Simulation summary

Calculations on MgBe2Te3 (Cc) with r2SCAN+rVV10 yield a volume of 26 Å3/atom. Calculations on CuGeAsS (Cc) with HSE06 hybrid DFT yield a computed min. direct gap of 0.98 eV, a computed band gap with SOC of 0.98 eV, a D_calc of 4.97 g/cm^3 and a signed distance to the hull of all other phases (positive above) of 85 meV per atom. With r2SCAN meta-GGA, we obtain for DyRhBi (P-62m) a volume of 22 Å3/atom. With r2SCAN meta-GGA, we obtain for Mn5Fe2 (C2/c) a minimum anti-site pair energy of 0.35 eV. With r2SCAN+rVV10, we obtain for the La2MgAl3 (02-21) surface (R-3m) a specific surface energy of 1.2 J m⁻². With r2SCAN meta-GGA, we obtain for ScSnO2 (R-3m) a G of 58 GPa and a Young's modulus E of 150 GPa. Calculations on NaGdCu6O8 (Pm-3) with r2SCAN+U yield an enthalpy of formation of -1.3 eV atom⁻¹. Calculations on the BiCuP2S6 (0001) surface (R-3) with r2SCAN+rVV10 yield a specific surface energy of 0.1 J m⁻². Calculations on ScAu (Pm-3m) with r2SCAN meta-GGA yield a D_calc of 10.37 g/cm^3, a signed distance to the hull of all other phases (positive above) of -51 meV per atom, an energy of cohesion of 4.58 eV atom⁻¹ and a DOS at EF of 0.59 per eV per atom. Calculations on the (101) surface of CeAu2Al2 (P4/nmm) with r2SCAN meta-GGA yield an electron work function of 3.2 eV. Calculations on Ba2SrTeO6 (R-3) with a hybrid's calculation of manganese's light (HSE06 ΔSCF on r2SCAN+U's structure, scaled to measurement) yield a photon energy of Mn(II) emission of 2.385 eV. As measured, Sr2CuO2Br (R-3m) has a volume of 22.21 Å³/atom (diffraction). Calculations on Sr2CuO2Br (R-3m) with r2SCAN meta-GGA yield a volume of 22 Å3/atom. In experiments on GaTe (C2/m), the volume is 29.94 Å³/atom (diffraction). With DFT (PBEsol), we obtain for GaTe (I4/mmm) a volume of 24 Å3/atom. Calculations on the C15 CaPd2 (311) surface (Fd-3m) with r2SCAN meta-GGA yield a specific surface energy of 1.2 J m⁻². With RPBE, we obtain for the (10-1) surface of TiTa2C2 (C2/c) a ΔE_H (RPBE) of -0.884 eV. With r2SCAN meta-GGA, we obtain for CaTiTeO6 (P312) an electron polaron level below the CBM of 1.20 eV, an electron self-trapping energy of 0.23 eV and a small electron polaron binding energy on a metal or metalloid site of 0.23 eV. Calculations on La4P2I3 (P-3m1) with r2SCAN+D4 yield a volume of 34 Å3/atom. Experimentally, TlVO3 (Pbcm) has a density of 6.09 g/cm³ (290 K). With r2SCAN+rVV10, we obtain for thallium(I) metavanadate (Pbcm) a D_calc of 6.25 g/cm^3, a signed distance to the hull of all other phases (positive above) of 5 meV per atom and an energy of cohesion of 5.28 eV atom⁻¹. Calculations on the (110) surface of TiCu3Zn (Cmcm) with r2SCAN meta-GGA yield an electron work function of 4.0 eV. Calculations on the magnesium hafnate (0001) surface (R-3) with the study of adsorption in HSE06+D4 (starting from r2SCAN's structures) yield a fluorine adsorption energy E_ads at the HSE06-D4 level of 2.056 eV. Calculations on HfZr2N4 (Cmcm) with r2SCAN meta-GGA yield an ion-clamped dielectric constant (r²SCAN) of 11.10. With r2SCAN meta-GGA, we obtain for Cu2GaS3 (Cc) a D_calc of 4.46 g/cm^3, a signed distance to the hull of all other phases (positive above) of -4 meV per atom, an energy of cohesion of 3.83 eV atom⁻¹ and a DOS at EF of 0.50 per eV per atom. With r2SCAN meta-GGA, we obtain for Co2NbSi (Fm-3m) a D_calc of 7.90 g/cm^3, a signed distance to the hull of all other phases (positive above) of 153 meV per atom, an energy of cohesion of 5.50 eV atom⁻¹ and a DOS at EF of 0.30 per eV per atom. Calculations on LaRh2In2 (P4/nmm) with r2SCAN meta-GGA yield a D_calc of 8.63 g/cm^3, a signed distance to the hull of all other phases (positive above) of 83 meV per atom, an energy of cohesion of 4.56 eV atom⁻¹ and a DOS at EF of 0.50 per eV per atom. With HSE06 hybrid DFT, we obtain for Ag2ZnSiS4 (Pc) a volume of 21 Å3/atom. Calculations on BiMg2O2(AsO4) (Cmcm) with r2SCAN meta-GGA yield a D_calc of 5.46 g/cm^3, a signed distance to the hull of all other phases (positive above) of 13 meV per atom and an energy of cohesion of 4.62 eV atom⁻¹. Calculations on C3P4 (P-43m) with r2SCAN+rVV10 yield an enthalpy of formation of 0.5 eV atom⁻¹. Calculations on the (0001) surface of InS (R3m) with r2SCAN+rVV10 yield a specific surface energy of 0.1 J m⁻². Calculations on Cu2ZnSiSe2S2 (P1) with r2SCAN+rVV10 yield a G of 35 GPa and a Young's modulus E of 92 GPa. Calculations on gadolinium oxynitrate (Aem2) with r2SCAN+rVV10 yield a G of 33 GPa and a Young's modulus E of 81 GPa. With r2SCAN+rVV10, we obtain for ordered Sb2Te2.5Se0.5 (Cm) a net spin moment of 0.0 μB/atom. Calculations on the (021) surface of ZrAu3 (Pmmn) with r2SCAN meta-GGA yield a specific surface energy of 1.2 J m⁻².